hybrid DFT (HSE06) gives Ga3AlN3Sb (Cm) (-2.4% biaxial strain in the (001) plane) a mean atomic volume of 14.2 Å³ per atom.
rVV10 gives trigonal ordered Hf0.2Ti0.8Se2 (P-3m1) (remark: without LO-TO splitting) an ω_max(Γ) of 285 cm^-1.
DFT (r2SCAN) predicts that monoclinic ordered Al0.25Ga0.75O (C2) has a mean atomic volume of 13.2 Å³ per atom.
hybrid DFT (HSE06) predicts that cubic Eu3InO (Pm-3m) has a net magnetization of 4.38 μB/atom.
PET-OMAD-S (machine-learned potential) predicts that SrMgAg5 (I-4m2) (+1.5% uniaxial strain along [001]) has a mean atomic volume of 20.0 Å³ per atom.
PET-OMAD-S (machine-learned potential) gives Mo3NbN4 (I4/mmm) a lowest optical-branch frequency at the BZ center (negative for an imaginary mode) of -395.2 cm^-1.
MACE-MPA-0 (machine-learned potential) predicts that CsRbPdH4 (P-4n2) has a polycrystalline transverse sound velocity of 1.275 km/s and a Debye temperature derived from elastic moduli of 149.5 K.
DFT-PBEsol predicts that monoclinic LiSSbSe (Pm) has a lowest optical-branch frequency at the BZ center (negative for an imaginary mode) of 48.58 cm^-1.
hybrid DFT (HSE06) gives monoclinic AlKTe2 (C2) (constrained to the KAlSe2 lattice) a theoretical Eg^dir of 2.474 eV.
DFT (r2SCAN) predicts that V3Pd2 (I4/mmm) has a mean atomic volume of 13.9 Å³ per atom.
hybrid DFT (HSE06) gives tetragonal AgBaHO (P4/nmm) an electronic DOS in a window of about ±0.2 eV centered on the Fermi energy of 0.046 states/eV per atom.
DFT (r2SCAN) gives Ga4As2BiP (I-4) (+0.8% biaxial strain in the (110) plane) a theoretical Eg^dir of 0.222 eV.
DFT-PBEsol gives rhombohedral BaCa2O6Se (R-3) (+2% equibiaxial strain in (0001), other strain components zero) a static dielectric constant κ of 15.2.
DFT (r2SCAN) predicts that PbGe7 (P3m1) has a volumetric mass density of 5.959 g/cm3, a mean nearest-neighbour (NN) spacing of 2.495 Å, a lattice parameter along the a axis of 4.108 Å, a unit-cell edge length c of 13.64 Å and a mean distance d_avg of the 4 nearest atoms from the Pb site of 2.655 Å.
HSEsol gives cubic LiPtScSn (F-43m) (+2% (001) biaxial strain) a theoretical Eg^dir of 1.663 eV.
DFT (r2SCAN) predicts that tetragonal AgAlTa (I4mm) has a mean atomic volume of 16.6 Å³ per atom.
SevenNet-0 (machine-learned potential) predicts that tetragonal MoN4TiZr2 (I4/mmm) has a lowest optical-branch frequency at the BZ center (negative for an imaginary mode) of -32.20 cm^-1.
DFT (LDA) gives tetragonal GaInNi4Ti6 (I4/mmm) an electronic DOS in a window of about ±0.4 eV centered on the Fermi energy of 1.126 states/eV per atom.
AM05+U gives monoclinic O3S3Ti4 (C2) (remark: doubtful: it includes the strain energy of another functional's geometry) an energy relative to the composition-weighted average of Ti2O3 and Ti2S3 in their Immm forms of 109.8 meV per atom.
DFT-PBEsol predicts that orthorhombic GeO8SnZr2 (Cmmm) has an E_f of -2.59 eV per atom.
DFT (LDA) gives CoNi3Mn2 (P3m1) a theoretical Eg of 0.00 eV.
DFT (r2SCAN) gives AlB2-type CaSi2 (P6/mmm) (at 2.5 GPa) a mean atomic volume of 19.6 Å³ per atom. When CaSi2 (P-3m1) at ambient pressure is measured, the volume is 22.25 Å³/atom (diffraction).
DFT (r2SCAN) gives Sr2Pb4Sb3As (Cm) a volumetric mass density of 6.987 g/cm3, a mean nearest-neighbour (NN) spacing of 3.022 Å, a lattice parameter along the a axis of 19.57 Å, a cell length b of 4.523 Å, a unit-cell edge length c of 7.827 Å and a cell angle beta (conventional cell) of 97.71 °.
PET-OMat-S (machine-learned potential) gives orthorhombic AlNb5 (Cmmm) an E_f of -0.11 eV per atom.